First-principles data

Task: estimate the SOGGA result for AlWTi (space group #107).
Answer: resistivity times mean free path, ρλ (in the basal plane) 8.941 10⁻¹⁶ Ω m² and resistivity times mean free path, ρλ (along c) 24.82 10⁻¹⁶ Ω m²

As measured, Ti3Sr4O10 (I4/mmm) has a band gap of 3.39 eV (film, 49.3 nm, in the basal plane, ellipsometry and reflectivity).
Task: estimate the LC-ωPBE+SOC result for Ruddlesden–Popper Ti$_3$Sr$_4$O$_{10}$ (+1% biaxial strain in the (001) plane, other dimensions held).
Answer: theoretical band gap 8.6 eV

Q: What does DFT-HSE06 give for V$_2$Nb$_2$GeSi (space group #99)?
A: The theoretical band gap is 0.0 eV.

Task: estimate the DFT (LDA) result for In$_3$NiCu (space group #156) (on the lattice of PdNiIn3).
Answer: density of states within about 0.2 eV of the Fermi level 0.260 states/eV per atom

Task: estimate the DFT-r2SCAN result for Au$_3$Ba$_2$Si (space group #25).
Answer: volume 28 Å³/atom

Q: What does TASK give for La$_2$S$_2$Po (space group #12)?
A: The theoretical band gap is 2.7 eV.

Q: What does PET-OMAD-S (machine-learned potential) give for GaPd$_2$ZnSr (space group #119)?
A: The volume is 20 Å³/atom.

Q: What does MS2 give for AlZnPdRh (space group #99) (remark: doubtful: it includes the strain energy of another functional's geometry)?
A: The energy of formation is -0.8 eV/atom.

Task: estimate the DFT-HSE06 result for GaIr$_3$Ti$_2$ (space group #123).
Answer: density of states within about 0.2 eV of the Fermi level 0.672 states/eV per atom

Task: estimate the DFT-r2SCAN result for SnIn$_2$ (space group #194) (remark: without LO-TO splitting).
Answer: top optical phonon 119 cm-1

Q: What does HISS+SOC give for Sc2Cu3Zn (space group P-3m1)?
A: The density of states within about 0.2 eV of the Fermi level is 0.507 states/eV per atom.

Task: estimate the DFT-HSE06 result for BiCa$_2$Sb$_2$ (space group #71) (remark: without LO-TO splitting).
Answer: top optical phonon 183 cm-1

Task: estimate the DFT-PBEsol result for MgHgZnSSe2 (space group Cc).
Answer: shear modulus (Hill average) 18.94 GPa, Young's modulus (Hill average) 51.13 GPa, highest zone-centre vibration of the computed cell 338.8 cm⁻¹, energy of mixing from Mg2ZnSSe2 and Hg2ZnSSe2 in the Imm2 structure 1.102 meV/atom, Poisson's ratio (Hill average) 0.350 and longitudinal speed of sound in a polycrystal 3.876 km/s

Task: estimate the DFT-PBEsol result for InLuO$_2$F$_2$ (space group #7) (remark: doubtful).
Answer: hole mass (harmonic mean over directions) 1.603 m_e

Q: What does r²SCANh give for Cu$_2$CaSiTe$_4$ (space group #121)?
A: The volume is 29 Å³/atom.

Q: What does DFT-r2SCAN give for LiNbO3-type zinc metagermanate?
A: The lattice constant a is 5.016 Å, the lattice constant c is 13.05 Å, the density is 6.516 g/cm³, the mean distance to the nearest neighbour is 1.892 Å, the shortest distance from Ge to its first shell of neighbours is 1.872 Å and the longest distance from Ge to its first shell of neighbours is 1.950 Å.

Q: What does DFT-HSE06 give for CuPd$_2$Mg$_3$ (space group #123)?
A: The energy of formation is -0.6 eV/atom.

Task: estimate the DFT-PBEsol result for GaInSc$_4$C$_2$ (space group #187) (remark: without LO-TO splitting).
Answer: top optical phonon 537 cm-1

Q: What does DFT-r2SCAN give for WGe$_5$C$_6$ (space group #21) (at 6 GPa)?
A: The longest distance from Ge to its first shell of neighbours is 1.990 Å and the change in volume is -3.045 %.

Q: What does DFT (LDA) give for thallous hexafluorophosphate (TlPF$_6$) (space group #166) (-0.8% biaxial strain in the (0001) plane)?
A: The energy relative to the unstrained cell is 0.514 meV/atom and the mean in-plane stress, positive in tension is -0.615 GPa.

Task: estimate the PET-OMat-S (machine-learned potential) result for CuAuSn (space group P4/nmm).
Answer: energy of formation 0.0 eV/atom

Q: What does DFT-PBEsol give for ZrBi$_2$MgO$_6$ (space group #148) (remark: without LO-TO splitting)?
A: The top optical phonon is 670 cm-1.

Task: estimate the DFT (LDA) result for Lu3ZrO (space group Pm-3m).
Answer: theoretical band gap 0.0 eV

Q: What does DFT-PBEsol give for Ag$_2$AuHf (space group #139) (remark: without LO-TO splitting)?
A: The top optical phonon is 169 cm-1.